Computed values

Crystal & Space group & Case & measured & Theory & Remark & Result \\
\hline
ordered Al0.5In0.5N & P-4m2, No. 115 & - & - & PBE & without LO-TO splitting & highest Γ-point phonon frequency 613 cm-1 \\
thorium oxysulfide & P4/nmm, No. 129 & - & volume = 17.66 Å³/atom (diffraction) & PBEsol & - & atomic volume 17.3 A^3/atom \\
SnPbTa6 & Pm-3, No. 200 & - & - & PET-OMAD-S (machine-learned potential) & - & minimum optical phonon frequency ω_min at the Γ point (imaginary modes negative) 66.04 cm-1 \\
Al7As4Sb3 & R3m, No. 160 & (0001) in-plane biaxial strain of -0.5% & - & optB88-vdW & - & directionally averaged hole effective mass (harmonic mean) 0.253 m_0 \\
InBSb2 & P-4m2, No. 115 & (001) in-plane biaxial strain of +2% & - & r2SCAN & - & E_strain 6.186 meV atom⁻¹; average in-plane stress (tensile positive) 1.923 GPa \\
TaMo3S6Se2 & P3m1, No. 156 & - & - & PBE+D3(BJ) & - & atomic volume 18.2 A^3/atom \\
Ti2NiS2Se2 & C2/m, No. 12 & - & - & PBEsol & - & mass per unit volume 5.500 g/cc; ⟨dNN⟩ 2.392 Å; length of lattice vector a 12.60 Å; b lattice parameter 3.392 Å; c lattice constant 5.903 Å; angle between the a and c axes of the conventional cell 115.7 ° \\
CuNi & P-6m2, No. 187 & - & - & PBE & doubtful & density of states within about 0.2 eV of the Fermi energy 0.897 states/eV per atom \\